DFT results

| Compound | Symmetry | System | Functional | Remark | Result | measured |
|---|---|---|---|---|---|---|
| Ba2PdSe(11-20) slab | R-3m | 6.8 Å thick film | mBEEF | - | electron affinity 2.65 eV | - |
| SrMgSn(1 0 0) slab | Pnma | 4.0 Å thick film | PBEsol | - | work function 3.21 eV | - |
| Rb3KAg2P2 | Pm | substitutional Hg impurity at the Ag site (Hg_{Ag}), 1 out of 8 | LDA | doubtful: it includes the strain energy of another functional's geometry | substitution energy 0.54 eV | - |
| Ti3Sb(1 0 1) slab | I4/mcm | 7.0 Å thick film | MS-PBEl | doubtful: it includes the strain energy of another functional's geometry | surface energy 1.60 J/m² | - |
| RbScTe2(11-20) slab | P63/mmc | 8.5 Å thick film | HSE06 | - | electron affinity 2.56 eV | - |
| Mn2AlO6 | P-31m | - | PBEsol | - | transverse speed of sound in a polycrystal 5.020 km/s; elastic Debye temperature 803.3 K | - |
| CaAuCuGe2(1 0 0) slab | I-4m2 | 10.6 Å thick film | HSE03 | doubtful: it includes the strain energy of another functional's geometry | surface energy 0.97 J/m² | - |
| MnIr7 | I4/mmm | Mo substituting for Mn, 1 in 4 | PBEsol+DMFT | - | largest lasting moment of a d shell in the paramagnet 3.294 μB; largest instantaneous moment of a d shell 3.542 μB | - |
| Mg2IrZn2 | C2/c | substitutional Au impurity at the Zn site (Au_{Zn}), 1 out of 12 | PET-MAD-S 1.6 (machine-learned potential) | - | substitution energy -0.37 eV | - |
| Sr6IrRh | Amm2 | neutral Sr vacancy (V_{Sr}) (site 4 of 4), periodic cell with 24 atoms | PBEsol | - | density of states within about 0.4 eV of the Fermi level 0.587 states/eV per atom | - |
| Ga2SiSe(1 1 0) slab | I-42d | 6.0 Å thick film | HISS | doubtful: it includes the strain energy of another functional's geometry | surface energy 0.81 J/m² | - |
| Al2SiSe | I-42d | - | MACE-MPA-0 (machine-learned potential) | - | shear modulus (Hill average) 25.12 GPa; Young's modulus (Hill average) 67.54 GPa; elastic constant C11 92.11 GPa; elastic constant C12 64.06 GPa; elastic constant C13 59.23 GPa; elastic constant C33 101.9 GPa | - |
| CoNi2Te2(0 1 0) slab | Ibam | 10.4 Å thick film | r²SCAN | - | surface energy 0.36 J/m² | - |
| Cs2UO4 | I4/mmm | - | r²SCAN | - | volume 20.7 Å³ per atom | - |
| CaLaPd4Ge2 | P-6m2 | Sn substituting for Ge, 1 in 8 | r2SCAN+SOC | doubtful: it includes the strain energy of another functional's geometry | substitution energy -0.03 eV | - |
| Fe3Ni5(11-20) slab | R3m | 4.9 Å thick film | PBEsol | - | magnetic moment 1.48 μB per atom | - |
| MnIr3(1 1 1) slab | Pm-3m | 4.4 Å thick film | r2SCAN+SOC | - | magnetic moment 0.88 μB per atom | - |
| Y2RhSi3 | P63/mmc | - | HSE06 | doubtful: it includes the strain energy of another functional's geometry | formation energy -1.08 eV per atom | - |
| Ag3AsO4 | P-1 | neutral Ag vacancy (V_{Ag}) (site 1 of 4), periodic cell with 32 atoms | HSE06 | doubtful: a missing or small moment may come from starting with too little spin, or none | calculated widest gap near the Fermi level 1.408 eV; calculated gap between filled and empty levels 0.000 eV | undoped Ag3AsO4 (P-43n): band gap 1.55 eV (powder, diffuse reflectance) |
| Sr8RhAu2 | C2/m | substitutional Pt impurity at the Au site (Pt_{Au}), 1 out of 6 | r²SCAN | - | substitution energy -0.34 eV | - |
| Si3C(11-20) slab | P-6m2 | 8.5 Å thick film | PET-OMat-S (machine-learned potential) | - | surface energy 0.37 J/m² | - |
| Ba2ZnO2Cl2 | C2/m | neutral Zn vacancy (V_{Zn}), periodic cell with 28 atoms | r²SCAN | - | net spin moment of the cell 2 μB; largest spin moment on one atom 0.912 μB | - |
| CdTe | P42/mnm | - | PBE0 | - | calculated band gap 2.35 eV | CdTe (zinc blende, F-43m): band gap 1.5 eV |
| Mg3Cd3SSe5 | Cm | substitutional Bi impurity at the Mg site (Bi_{Mg}) (site 2 of 3), 1 out of 9 | MS2 | - | calculated widest gap near the Fermi level 1.439 eV; calculated gap between filled and empty levels 0.216 eV | - |
| ordered ZrSe1.5Te0.5 | - | neutral Zr vacancy (V_{Zr}) (next to 5 Se and 1 Te) in a sheet, 24-atom cell, μi = μi(pure element) | r2SCAN+rVV10 | doubtful: it includes the strain energy of another functional's geometry | formation energy 6.05 eV | - |
| CoPt | - | (001) film, about 7 Å thick, with Pd for the outermost Pt | LDA | - | density of states within about 0.2 eV of the Fermi level 1.131 states/eV per atom; spin polarisation near the Fermi level -56.71 %; largest spin moment on one atom 1.760 μB | - |
| LaAg5Zn7 | C2 | neutral Ag vacancy (V_{Ag}) (site 1 of 3), periodic cell with 26 atoms | HISS | - | density of states within about 0.4 eV of the Fermi level 0.294 states/eV per atom | - |
| Pd3CuGa2 | C2/c | - | BEEF-vdW | - | density of states within about 0.4 eV of the Fermi level 0.264 states/eV per atom | - |
| LaTiO3 | R-3c | neutral interstitial O (O_{i}), 30-atom cell, μi = μi(pure element) | MACE-MPA-0 (machine-learned potential) | - | formation energy -2.45 eV | - |
| CsRb3Cu2As2 | Pm | - | HSE06 | - | formation energy -0.38 eV per atom | - |
| Ga2TeS4 | C2/m | - | r2SCAN+D3(BJ) | - | bulk modulus 22 GPa | - |
| Fe4Co3PtNi2 | Amm2 | neutral Fe vacancy (V_{Fe}) (site 1 of 4), periodic cell with 50 atoms | PBEsol | - | density of states within about 0.4 eV of the Fermi level 1.134 states/eV per atom; spin polarisation near the Fermi level -32.55 %; net spin moment of the cell 80.96 μB; largest spin moment on one atom 2.724 μB | - |